Relaxed structures from a DFT study of F on O's site in PbZrO3 (Pbam)

They can include metastable forms and reference structures, such as a clean host or a free molecule. Learned potentials proposed many of the starting structures, and made any amorphous part.

A periodic cell (FO47Pb16Zr16, charge -1), relaxed in r2SCAN:
80
Lattice="-5.9157 0 8.2202 5.9157 0 8.2202 0 11.8259 0" pbc="T T T"
O 0.215 2.758 1.827
O -0.226 9.074 1.824
Zr 1.41 4.446 2.038
Zr -1.416 7.384 2.039
Zr -1.49 1.537 2.104
O 0 5.917 2.097
Zr 1.481 10.297 2.099
F -0.002 0 2.924
O -1.349 1.865 4.141
O 1.53 4.153 4.089
Pb -1.801 4.422 4.148
Pb 1.794 7.417 4.145
O -1.529 7.677 4.089
O 1.339 9.959 4.14
Pb 1.26 1.613 4.429
Pb -1.266 10.218 4.424
O -2.975 5.926 5.767
O 2.972 5.901 5.772
O -0.004 0.001 5.923
O 2.886 0.079 5.966
O -2.892 11.75 5.97
Zr 4.399 1.46 6.148
O 3.149 3.139 6.102
O -0.004 5.915 6.097
O -3.159 8.686 6.096
Zr -4.405 10.368 6.149
Zr -1.581 1.461 6.158
Zr 1.435 4.492 6.16
Zr -1.442 7.34 6.16
Zr 1.572 10.37 6.156
O 0.25 2.785 6.319
O -2.716 3.172 6.293
O 2.706 8.656 6.288
O -0.259 9.046 6.319
O -1.246 1.409 8.209
O 4.305 1.681 8.179
Pb 4.194 4.151 8.182
O 1.805 4.569 8.214
O -4.108 4.72 8.215
O 4.102 7.111 8.215
O -1.811 7.268 8.215
Pb -4.201 7.679 8.186
O -4.296 10.142 8.18
O 1.238 10.417 8.208
Pb 1.154 1.562 8.318
Pb -1.788 4.255 8.257
Pb 1.781 7.578 8.255
Pb -1.164 10.268 8.311
Pb -4.75 1.194 8.363
Pb 4.733 10.636 8.371
O -2.728 3.126 10.141
O 2.721 8.701 10.143
O 0.233 2.81 10.163
O 3.16 3.105 10.216
O -3.172 8.72 10.223
O -0.243 9.026 10.164
O 0.004 0.008 10.277
O -3.118 0.065 10.294
Zr -1.595 1.412 10.275
Zr 1.455 4.512 10.27
O -0.002 5.918 10.345
Zr -1.462 7.321 10.271
Zr 1.587 10.417 10.275
O 3.118 11.758 10.289
O -2.952 5.893 10.627
O 2.949 5.935 10.629
O -1.25 1.636 12.292
Pb 1.133 1.743 12.267
O 1.623 4.096 12.329
O -1.627 7.735 12.331
Pb -1.14 10.087 12.27
O 1.244 10.192 12.292
Pb -1.815 4.42 12.378
Pb 1.806 7.411 12.38
O 0 5.918 14.247
O 0.138 2.867 14.401
Zr 1.411 4.45 14.428
Zr -1.418 7.38 14.429
O -0.148 8.969 14.407
O -0.001 0.004 14.536

A periodic cell (FO47Pb16Zr16, atomic moments summing to 0.5 μB), relaxed in r2SCAN:
80
Lattice="-5.9157 0 8.2202 5.9157 0 8.2202 0 11.8259 0" pbc="T T T"
O 0.209 2.78 1.844
O -0.221 9.054 1.84
Zr 1.408 4.445 2.044
Zr -1.413 7.383 2.044
O 0.001 5.918 2.152
F -0.002 0 2.543
O -1.267 1.811 4.121
O 1.566 4.1 4.101
O -1.568 7.731 4.102
O 1.258 10.013 4.121
Pb -1.791 4.454 4.161
Pb 1.784 7.377 4.157
Pb 1.184 1.643 4.333
Pb -1.193 10.189 4.327
O -2.966 5.925 5.763
O 2.966 5.902 5.765
O -0.002 0.002 5.948
O 2.93 0.02 6.029
O -0.002 5.917 6.037
O -2.934 11.804 6.03
Zr 4.371 1.441 6.147
Zr -4.38 10.386 6.148
Zr -1.554 1.453 6.159
O 3.17 3.141 6.19
Zr 1.431 4.481 6.178
Zr -1.438 7.351 6.178
O -3.181 8.685 6.188
Zr 1.545 10.374 6.158
O 0.256 2.786 6.311
O -2.711 3.158 6.291
O 2.7 8.668 6.29
O -0.265 9.046 6.312
Pb -4.79 1.403 8.2
O -1.255 1.419 8.217
O 4.45 1.613 8.207
Pb 4.195 4.199 8.161
O 1.791 4.616 8.223
O -4.103 4.724 8.223
O 4.097 7.11 8.224
O -1.797 7.219 8.224
Pb -4.201 7.629 8.167
O -4.45 10.218 8.21
O 1.247 10.409 8.217
Pb 4.776 10.422 8.21
Pb 1.147 1.552 8.325
Pb -1.771 4.231 8.26
Pb 1.763 7.596 8.262
Pb -1.155 10.276 8.32
O -2.745 3.106 10.129
O 2.736 8.72 10.134
O 0.233 2.811 10.153
O 3.139 3.125 10.196
O -3.15 8.699 10.202
O -0.243 9.024 10.154
O 0.001 0.006 10.301
O 3.022 0.011 10.348
Zr -1.586 1.409 10.291
Zr 4.354 1.561 10.304
Zr 1.443 4.508 10.282
Zr -1.448 7.321 10.283
Zr -4.359 10.27 10.304
Zr 1.579 10.423 10.29
O 0.001 5.919 10.389
O -3.02 11.812 10.354
O -2.95 5.89 10.67
O 2.949 5.937 10.671
O -1.243 1.695 12.315
Pb 1.141 1.714 12.286
O 1.599 4.081 12.342
Pb 1.816 7.426 12.345
O -1.603 7.752 12.344
Pb -1.15 10.117 12.278
O 1.235 10.136 12.315
Pb -1.822 4.404 12.351
O 0 5.921 14.283
O 0.002 0.01 14.441
Zr 1.427 4.466 14.418
Zr -1.434 7.369 14.418
O 0.206 2.822 14.525
O -0.221 9.02 14.533

A periodic cell (FO47Pb16Zr16, charge +1), relaxed in r2SCAN:
80
Lattice="-5.9157 0 8.2202 5.9157 0 8.2202 0 11.8259 0" pbc="T T T"
O -0.132 8.958 1.64
O 0.12 2.889 1.787
O 0.023 0.003 2.044
Zr 1.422 4.414 2.047
Zr -1.409 7.355 2.049
O 0.054 5.952 2.233
Zr 1.454 10.318 2.171
Pb -1.807 4.358 4.025
Pb 1.772 7.277 4.039
O -1.312 1.756 4.109
O 1.615 4.075 4.098
O -1.601 7.776 4.082
O 1.286 10.017 4.133
Pb 1.148 1.535 4.305
Pb -1.287 10.258 4.372
O -2.947 5.904 5.753
O 2.934 5.938 5.798
O -0.022 11.819 5.848
O 2.846 0.062 6.026
O 0.008 5.91 6.017
O -2.906 11.697 5.997
Zr 4.367 1.407 6.137
Zr -1.593 1.421 6.166
Zr 1.411 4.437 6.167
Zr -1.439 7.331 6.159
Zr 1.515 10.343 6.19
O 0.204 2.756 6.295
O 3.148 3.112 6.251
O -3.16 8.713 6.319
O -0.261 9.057 6.308
O -2.79 3.068 6.406
O 2.848 8.819 6.518
O -1.215 1.173 8.215
Pb -4.854 1.503 8.198
Pb 1.185 1.474 8.22
O 4.516 1.464 8.216
Pb 4.217 4.141 8.22
Pb -1.778 4.338 8.218
O 1.737 4.65 8.216
O -4.109 4.785 8.215
O 4.141 7.027 8.216
O -1.74 7.093 8.218
Pb 1.818 7.364 8.221
Pb -4.219 7.479 8.219
Pb 4.517 10.157 8.193
Pb -1.298 10.279 8.22
F -4.349 10.525 8.214
O 1.132 10.665 8.215
O 2.835 8.808 9.926
O -2.795 3.062 10.029
O 0.203 2.76 10.142
O -3.17 8.7 10.12
O -0.27 9.064 10.13
O 3.145 3.113 10.181
Zr 1.517 10.35 10.243
Zr -1.593 1.417 10.264
Zr 4.373 1.406 10.293
Zr 1.417 4.439 10.264
Zr -1.438 7.328 10.275
O 2.851 0.061 10.407
O 0.022 5.922 10.423
O -2.893 11.68 10.435
O 2.935 5.945 10.632
O -0.018 11.824 10.568
O -2.94 5.896 10.682
Pb 1.146 1.545 12.121
Pb -1.292 10.259 12.05
O -1.306 1.734 12.323
O 1.623 4.069 12.333
O -1.603 7.778 12.35
O 1.284 10.033 12.302
Pb -1.81 4.361 12.41
Pb 1.782 7.282 12.378
O 0.04 5.936 14.188
Zr 1.456 10.319 14.263
Zr 1.425 4.419 14.383
Zr -1.413 7.348 14.379
O 0.011 11.82 14.433
O 0.132 2.878 14.637
O -0.126 8.951 14.795

A periodic cell (FO47Pb16Zr16, atomic moments summing to 0.6 μB), relaxed in r2SCAN:
80
Lattice="-5.9157 0 8.2202 5.9157 0 8.2202 0 11.8259 0" pbc="T T T"
O -0.057 8.905 1.584
O 0.161 2.893 1.881
Zr 1.439 4.456 2.068
Zr -1.397 7.372 2.055
O 0.131 0.124 2.227
Zr 1.442 10.32 2.223
O 0.004 5.917 2.263
Pb 1.13 1.497 4.138
O -1.308 1.808 4.115
O 1.663 4.101 4.126
Pb -1.79 4.348 4.068
Pb 1.804 7.299 4.111
O -1.678 7.771 4.092
O 1.847 10.046 4.16
Pb -1.327 10.222 4.246
O -2.995 5.973 5.788
O 2.893 6.031 5.821
O -0.027 11.805 5.78
O -0.024 5.881 6.006
O 2.873 0.106 6.168
O -3.117 0.17 6.193
Zr 4.39 1.44 6.178
Zr -1.551 1.451 6.18
Zr 1.424 4.441 6.176
Zr -1.432 7.351 6.178
O -0.152 8.998 6.248
Zr 1.512 10.373 6.181
O 3.231 3.186 6.314
O 0.23 2.792 6.378
O -2.69 3.166 6.352
O -3.093 8.794 6.535
O 2.921 8.882 6.62
O -1.155 1.157 8.218
O 4.7 1.342 8.225
Pb 1.216 1.492 8.231
Pb 4.204 4.322 8.247
Pb -1.726 4.369 8.237
O -4.132 4.694 8.227
O 1.801 4.723 8.221
O -1.68 7.029 8.222
O 4.177 6.988 8.219
Pb 1.825 7.412 8.227
Pb -4.217 7.532 8.238
Pb 4.511 10.161 8.162
F -4.564 10.675 8.217
O 1.131 10.707 8.226
Pb -4.725 1.575 8.298
Pb -1.326 10.287 8.259
O -3.115 8.778 9.944
O 2.891 8.854 9.897
O 0.159 2.844 10.053
O -2.779 3.076 10.057
O 3.176 3.136 10.123
O -0.212 9.039 10.073
Zr -1.545 1.437 10.271
Zr 4.382 1.44 10.28
Zr 1.409 4.434 10.272
Zr -1.43 7.375 10.267
Zr 1.51 10.373 10.253
O -2.891 11.731 10.332
O 2.947 0.015 10.382
O 0.013 5.932 10.447
O 0.03 0.038 10.639
O 2.913 5.994 10.598
O -2.974 5.962 10.667
Pb -1.321 10.329 12.208
O -1.34 1.818 12.331
O 1.652 4.12 12.325
Pb 1.769 7.253 12.311
O 1.338 9.966 12.296
Pb 1.127 1.482 12.371
Pb -1.784 4.34 12.405
O -1.645 7.811 12.352
O -0.034 11.784 14.074
O -0.024 5.877 14.197
Zr 1.559 10.348 14.244
Zr 1.448 4.442 14.396
Zr -1.386 7.377 14.383
O 0.246 2.797 14.56
O -0.076 8.956 14.739

A periodic cell (FO47Pb16Zr16, charge -2, atomic moments summing to 0.5 μB), relaxed in r2SCAN with forces of up to 0.24 eV/Å left:
80
Lattice="-5.9157 0 8.2202 5.9157 0 8.2202 0 11.8259 0" pbc="T T T"
O 0.21 2.747 1.896
Zr 1.405 4.437 2.028
O -0.233 8.997 2.029
O -0.001 5.903 2.143
Zr -1.461 7.341 2.062
O -0.043 11.791 2.408
Pb 1.185 1.443 3.976
Pb 1.775 7.504 4.035
O 1.349 10.039 4.05
Pb -1.118 10.267 4.043
O -1.328 1.812 4.106
O 1.618 4.046 4.097
O -1.664 7.642 4.112
Pb -1.824 4.458 4.169
O -2.946 5.841 5.81
O 2.996 5.821 5.807
O -3.09 0.103 5.93
O -0.01 11.775 5.901
O 2.97 11.807 5.902
O -0.036 5.878 6.027
Zr -1.547 1.424 6.136
Zr 4.346 1.467 6.128
Zr 1.409 4.451 6.132
Zr 1.581 10.354 6.11
Zr -1.435 7.364 6.161
O 2.694 8.62 6.226
O -3.225 8.65 6.242
Zr -4.409 10.353 6.24
O -2.76 3.087 6.343
O -0.161 8.956 6.294
O 3.076 3.035 6.432
O 0.146 2.845 6.466
O -1.264 1.147 8.207
O 4.647 1.237 8.206
Pb -4.761 1.472 8.204
Pb 1.169 1.599 8.201
Pb -1.778 4.311 8.203
Pb 4.092 4.369 8.201
O -4.195 4.615 8.203
O 1.767 4.789 8.205
O 4.106 7.097 8.204
O -1.775 7.205 8.206
Pb -4.259 7.543 8.208
Pb 1.726 7.504 8.207
Pb -1.016 10.304 8.202
Pb 4.93 10.343 8.21
O 1.357 10.476 8.208
F -3.436 10.591 8.207
O 0.142 2.846 9.938
O 3.08 3.035 9.98
O -2.755 3.09 10.064
O -0.162 8.961 10.122
Zr -1.435 7.362 10.249
O 2.699 8.624 10.185
O -3.22 8.654 10.167
Zr -4.404 10.354 10.175
Zr -1.547 1.426 10.279
Zr 4.347 1.464 10.278
Zr 1.409 4.447 10.279
Zr 1.58 10.352 10.304
O -0.034 5.877 10.383
O -3.094 0.107 10.473
O -0.005 11.783 10.515
O 2.963 11.813 10.52
O -2.947 5.843 10.597
O 2.989 5.826 10.604
Pb -1.821 4.45 12.241
O -1.337 1.819 12.305
O 1.618 4.047 12.31
O -1.671 7.65 12.3
Pb 1.187 1.424 12.429
Pb 1.778 7.496 12.375
O 1.346 10.043 12.364
Pb -1.12 10.264 12.368
O -0.035 11.806 14.002
O 0.006 5.915 14.265
Zr -1.463 7.342 14.35
Zr 1.4 4.434 14.376
O -0.243 9.007 14.379
O 0.196 2.76 14.52

A periodic cell (FO47Pb16Zr16, charge -2, atomic moments summing to 0.6 μB), relaxed in r2SCAN with forces of up to 0.15 eV/Å left:
80
Lattice="-5.9157 0 8.2202 5.9157 0 8.2202 0 11.8259 0" pbc="T T T"
O -0.016 8.808 1.717
O 0.203 2.748 1.878
Zr 1.412 4.378 2.038
O -0.004 5.865 1.962
Zr 1.442 10.368 2.014
Zr -1.442 7.375 2.056
O -0.214 11.669 2.408
O 1.568 4.114 4.098
Pb 1.758 7.504 4.05
O -1.343 7.594 4.082
O 1.22 10.068 4.092
O -1.373 1.763 4.161
Pb -1.811 4.474 4.209
Pb -1.206 10.399 4.183
Pb 1.131 1.571 4.284
O 2.909 5.94 5.8
O -3.025 5.972 5.76
O 2.77 0.173 5.91
O -3.053 8.795 5.925
O -0.147 11.723 5.882
Zr 1.561 10.39 6.145
O -3.111 0.099 6.207
Zr -1.595 1.504 6.221
Zr 4.387 1.5 6.16
O -2.625 3.279 6.24
Zr 1.428 4.498 6.155
O -0.12 5.813 6.155
Zr -1.463 7.426 6.156
O 0.291 2.73 6.271
O 3.169 3.156 6.295
O 2.791 8.75 6.255
O -0.093 8.935 6.475
Pb -4.456 1.292 8.2
O -1.045 1.28 8.217
O 4.41 1.272 8.223
Pb 1.339 1.561 8.222
Pb 4.171 4.38 8.22
Pb -1.703 4.535 8.232
O -4.064 4.749 8.217
O 1.764 4.687 8.225
O 4.041 7.004 8.217
O -1.84 7.132 8.224
Pb 1.733 7.522 8.205
F -3.713 9.862 8.193
Pb -1.089 10.364 8.223
Pb 4.881 10.548 8.225
O 1.278 10.701 8.22
Pb -4.32 7.338 8.425
O -0.109 8.946 9.965
O 3.156 3.147 10.135
O -3.082 0.075 10.222
Zr -1.587 1.507 10.216
O 0.278 2.741 10.171
O -2.652 3.254 10.201
O 2.794 8.754 10.206
Zr 4.385 1.504 10.293
Zr 1.438 4.491 10.296
O -0.102 5.828 10.322
Zr -1.438 7.421 10.303
Zr 1.561 10.396 10.295
O -3.137 8.705 10.397
O 2.793 0.152 10.532
O -0.14 11.727 10.537
O -3.018 5.961 10.633
O 2.908 5.943 10.659
Pb 1.131 1.604 12.182
Pb -1.22 10.461 12.249
O -1.366 1.728 12.286
O 1.586 4.088 12.348
Pb -1.83 4.485 12.287
O 1.186 10.088 12.341
Pb 1.747 7.478 12.414
O -1.416 7.643 12.365
O -0.244 11.638 14.072
Zr 1.409 4.41 14.414
O -0.057 5.822 14.384
Zr -1.415 7.387 14.409
Zr 1.459 10.337 14.39
O 0.223 2.738 14.543
O 0.005 8.817 14.742

A periodic cell (FO95Pb32Zr32, charge +1), relaxed in r2SCAN:
160
Lattice="0 11.8259 -8.2202 0 -11.8259 -8.2202 -11.8314 0 -8.2202" pbc="T T T"
O -8.875 0.002 -22.458
O -11.824 0.009 -22.22
O -10.493 -1.855 -20.576
Pb -10.678 1.496 -20.56
O -10.2 4.076 -20.549
O -5.903 0.012 -18.886
O -11.814 0 -18.832
O -11.822 -5.901 -18.66
O -11.82 5.932 -18.665
Zr -10.326 -1.492 -18.619
O -8.857 -0.045 -18.64
Zr -10.403 -7.373 -18.497
Zr -7.468 1.455 -18.499
Zr -10.405 4.457 -18.502
O -6.115 -2.802 -18.27
O -9.068 -3.087 -18.236
O -11.647 2.841 -18.229
O -5.734 2.827 -18.25
O -8.699 3.078 -18.235
Pb -10.609 -10.273 -16.441
Pb -7.659 -7.435 -16.441
O -10.054 -7.058 -16.441
O -7.679 -4.776 -16.441
Pb -10.12 -4.363 -16.44
Pb -7.157 -1.531 -16.44
F -10.484 -1.15 -16.441
O -4.732 -1.129 -16.441
O -7.092 1.127 -16.44
O -1.181 1.15 -16.441
Pb -4.726 1.545 -16.441
Pb -10.646 1.617 -16.442
Pb -7.651 4.375 -16.441
O -10.054 4.773 -16.441
O -7.698 7.045 -16.44
Pb -10.071 7.433 -16.439
O -11.643 2.838 -14.651
O -11.629 -9.011 -14.62
O -8.678 -8.723 -14.627
O -9.065 -3.084 -14.647
O -3.154 -3.092 -14.625
O -6.112 -2.804 -14.612
O -0.219 -2.78 -14.609
O -5.731 2.825 -14.631
O -8.696 3.081 -14.645
O -2.756 3.114 -14.6
O -9.061 8.736 -14.642
Zr -7.454 -10.356 -14.383
Zr -10.403 -7.373 -14.384
Zr -4.494 -7.378 -14.387
Zr -7.345 -4.439 -14.388
Zr -4.388 -1.463 -14.389
Zr -7.468 1.455 -14.383
Zr -1.533 1.484 -14.387
Zr -10.405 4.457 -14.379
Zr -4.496 4.454 -14.384
Zr -7.327 7.385 -14.385
Zr -10.291 10.365 -14.411
Zr -10.326 -1.492 -14.262
O -11.823 -5.903 -14.221
O -5.902 -5.895 -14.224
O -8.859 -0.043 -14.241
O -2.92 -0.025 -14.205
O -11.821 5.93 -14.217
O -5.922 5.91 -14.233
O -8.866 -5.915 -13.996
O -2.957 -5.891 -13.995
O -11.816 -0.002 -14.048
O -5.904 0.011 -13.996
O -8.868 5.913 -14.006
O -2.969 5.958 -14.022
Pb -4.131 -4.474 -12.369
Pb -1.234 -1.431 -12.433
Pb -4.77 -10.343 -12.328
O -7.252 -9.987 -12.326
O -4.284 -7.725 -12.329
Pb -7.699 -7.386 -12.337
Pb -1.806 -7.39 -12.331
Pb -10.025 -4.492 -12.309
O -7.548 -4.068 -12.325
O -1.629 -4.028 -12.32
O -10.492 -1.856 -12.305
O -4.566 -1.842 -12.326
Pb -7.077 -1.463 -12.349
Pb -10.677 1.496 -12.324
Pb -4.771 1.484 -12.334
O -7.252 1.839 -12.335
O -1.301 1.835 -12.326
O -10.2 4.076 -12.332
O -4.283 4.101 -12.332
Pb -7.699 4.44 -12.326
Pb -1.805 4.435 -12.331
Pb -10.025 7.334 -12.349
Pb -4.131 7.352 -12.291
O -7.548 7.757 -12.336
O -4.565 9.984 -12.335
Pb -7.077 10.361 -12.309
O -8.868 -5.914 -10.655
O -11.824 0.009 -10.661
O -5.918 0.007 -10.661
O -8.865 5.909 -10.665
O -2.956 5.933 -10.667
O -2.968 -5.869 -10.639
O -5.921 -5.915 -10.428
O -8.876 0.001 -10.423
O -2.967 0.015 -10.43
O -5.901 5.932 -10.438
Zr -1.533 -10.342 -10.274
Zr -4.497 -7.372 -10.277
Zr -7.328 -4.441 -10.276
Zr -1.407 -4.436 -10.284
Zr -4.392 -1.455 -10.285
Zr -7.455 1.47 -10.278
Zr -1.538 1.459 -10.272
Zr -4.494 4.448 -10.274
Zr -7.345 7.387 -10.273
Zr -1.418 7.388 -10.28
Zr -4.389 10.363 -10.271
Zr -10.292 -1.461 -10.25
O -2.759 -8.714 -10.06
O -2.757 3.114 -10.05
O -0.221 9.047 -10.051
O -9.064 -3.093 -10.019
O -6.08 -2.825 -10.015
O -11.632 2.816 -10.04
O -5.727 2.827 -10.044
O -8.681 3.1 -10.033
O -3.156 8.732 -10.036
O -3.065 -3.003 -9.914
O -0.144 -2.821 -9.911
Pb -1.74 -7.416 -8.221
O -4.126 -7.069 -8.221
O -1.754 -4.804 -8.22
Pb -4.152 -4.386 -8.22
Pb -1.431 -1.632 -8.22
Pb -7.118 -1.521 -8.22
O -10.664 -1.131 -8.22
O -4.74 -1.089 -8.22
O -7.09 1.148 -8.22
O -1.204 1.183 -8.22
Pb -4.7 1.527 -8.221
Pb -1.737 4.373 -8.222
O -4.13 4.781 -8.22
O -1.767 7.072 -8.22
Pb -4.17 7.442 -8.22
Pb -1.243 10.303 -8.22
O -3.063 -3.001 -6.528
O -0.141 -2.823 -6.531
O -6.078 -2.826 -6.426
O -5.724 2.825 -6.397
O -2.754 3.116 -6.39
Zr -1.407 -4.435 -6.157
Zr -4.391 -1.455 -6.155
Zr -1.537 1.46 -6.17
Zr -1.418 7.388 -6.161
O -2.968 0.017 -6.009
O -5.918 0.006 -5.78
O -1.629 -4.029 -4.121
O -1.301 1.835 -4.115
Pb -1.235 -1.43 -4.008
O -2.919 -0.026 -2.237

A periodic cell (FO95Pb32Zr32, charge -1), relaxed in r2SCAN:
160
Lattice="0 11.8259 -8.2202 0 -11.8259 -8.2202 -11.8314 0 -8.2202" pbc="T T T"
O -8.881 -0.007 -22.488
O -10.538 -1.815 -20.555
O -10.178 4.08 -20.559
Pb -10.704 1.496 -20.517
O -5.936 -0.017 -18.849
O -11.768 -5.861 -18.598
O -9.111 -3.209 -18.556
O -11.823 5.88 -18.602
Zr -10.394 -7.387 -18.501
Zr -10.327 -1.521 -18.541
O -8.968 0.028 -18.515
Zr -7.471 1.449 -18.495
Zr -10.4 4.405 -18.482
O -11.613 2.765 -18.392
O -6.098 -2.812 -18.269
O -5.726 2.816 -18.253
O -8.636 3.125 -18.307
O -11.647 -8.998 -18.24
Pb -10.1 -4.441 -16.452
Pb -10.597 -10.305 -16.44
Pb -7.664 -7.476 -16.443
O -10.033 -7.024 -16.441
O -7.722 -4.644 -16.441
F -9.685 -1.906 -16.44
Pb -7.064 -1.508 -16.44
O -4.662 -1.16 -16.44
O -1.18 1.123 -16.439
Pb -10.639 1.238 -16.439
O -7.092 1.166 -16.44
Pb -4.704 1.545 -16.442
Pb -7.645 4.371 -16.441
O -10.033 4.78 -16.441
O -7.709 7.036 -16.44
Pb -10.088 7.4 -16.441
O -8.696 -8.767 -14.687
O -2.784 3.079 -14.678
O -11.641 -9.001 -14.637
O -3.127 -3.095 -14.608
O -6.095 -2.814 -14.611
O -5.723 2.815 -14.628
O -8.633 3.127 -14.572
O -9.052 8.727 -14.608
O -11.609 2.763 -14.489
Zr -7.453 -10.378 -14.379
Zr -10.393 -7.384 -14.381
Zr -4.494 -7.372 -14.372
Zr -7.331 -4.448 -14.371
Zr -4.367 -1.48 -14.38
O -8.971 0.032 -14.365
Zr -7.47 1.448 -14.386
Zr -1.538 1.474 -14.402
Zr -10.399 4.405 -14.4
Zr -4.475 4.433 -14.382
Zr -7.332 7.368 -14.39
Zr -10.291 10.347 -14.394
O -11.774 -5.868 -14.278
O -5.896 -5.907 -14.275
O -9.101 -3.198 -14.317
Zr -10.326 -1.523 -14.34
O -11.825 5.878 -14.279
O -5.868 5.931 -14.28
O -2.963 0.003 -14.19
O -8.824 -5.961 -14.004
O -2.947 -5.908 -14.002
O -5.936 -0.018 -14.031
O -0.026 -0.02 -14.021
O -8.843 5.888 -14.011
O -2.908 5.881 -14.014
Pb -1.789 -7.356 -12.359
Pb -10.019 -4.438 -12.383
Pb -1.2 -1.41 -12.401
Pb -10.704 1.493 -12.371
O -1.351 1.855 -12.362
Pb -7.713 4.451 -12.388
Pb -4.106 7.397 -12.396
O -7.422 7.696 -12.356
Pb -7.028 10.297 -12.356
Pb -4.76 -10.383 -12.334
O -7.275 -10.036 -12.328
O -4.275 -7.745 -12.324
Pb -7.712 -7.372 -12.275
Pb -4.11 -4.431 -12.265
O -7.417 -4.131 -12.304
O -1.557 -4.105 -12.319
O -10.54 -1.814 -12.324
O -4.613 -1.843 -12.322
Pb -7.028 -1.536 -12.306
Pb -4.76 1.442 -12.328
O -7.275 1.792 -12.333
O -10.18 4.081 -12.322
O -4.276 4.08 -12.336
Pb -1.787 4.471 -12.307
Pb -10.02 7.384 -12.277
O -4.613 9.985 -12.338
O -8.842 -5.939 -10.65
O -0.069 -0.032 -10.714
O -8.824 5.863 -10.653
O -2.945 5.915 -10.657
O -2.906 -5.946 -10.646
O -5.914 -0.017 -10.65
O -3.004 0.048 -10.501
O -5.866 -5.893 -10.378
O -8.881 -0.009 -10.392
O -5.896 5.919 -10.384
Zr -1.538 -10.352 -10.259
Zr -4.475 -7.393 -10.279
Zr -7.332 -4.458 -10.27
Zr -1.413 -4.422 -10.258
Zr -10.292 -1.478 -10.266
Zr -4.352 -1.467 -10.255
Zr -7.454 1.446 -10.283
Zr -1.552 1.495 -10.307
Zr -4.494 4.453 -10.29
Zr -7.328 7.378 -10.292
Zr -1.405 7.359 -10.287
Zr -4.367 10.347 -10.281
O -3.195 -3.164 -10.146
O -9.056 -3.101 -10.057
O -2.753 3.136 -10.09
O -3.129 8.729 -10.054
O -2.789 -8.751 -9.979
O -6.107 -2.81 -10.016
O -5.724 2.815 -10.043
O -8.701 3.056 -9.973
O -0.187 8.998 -10.015
O -0.134 -2.831 -9.936
Pb -1.739 -7.413 -8.221
O -4.129 -7.021 -8.22
O -1.816 -4.798 -8.219
Pb -4.188 -4.428 -8.219
Pb -7.13 -1.537 -8.22
Pb -1.054 -1.327 -8.22
O -10.653 -1.151 -8.22
O -4.739 -1.121 -8.22
O -7.068 1.135 -8.22
O -1.29 1.339 -8.22
Pb -4.709 1.54 -8.222
Pb -1.739 4.352 -8.223
O -4.109 4.748 -8.22
O -1.781 7.043 -8.22
Pb -4.144 7.42 -8.22
Pb -1.215 10.271 -8.22
O -0.131 -2.832 -6.502
O -6.104 -2.812 -6.425
O -5.72 2.812 -6.396
O -0.185 8.997 -6.424
O -3.193 -3.163 -6.292
O -2.748 3.141 -6.348
Zr -1.411 -4.422 -6.182
Zr -4.351 -1.466 -6.185
Zr -1.406 7.359 -6.153
Zr -1.552 1.495 -6.134
O -3.005 0.051 -5.94
O -5.916 -0.021 -5.79
O -0.069 -0.031 -5.724
O -1.557 -4.106 -4.12
O -1.352 1.855 -4.077
Pb -1.199 -1.41 -4.038
O -0.026 -0.019 -2.418
O -2.963 0.002 -2.249
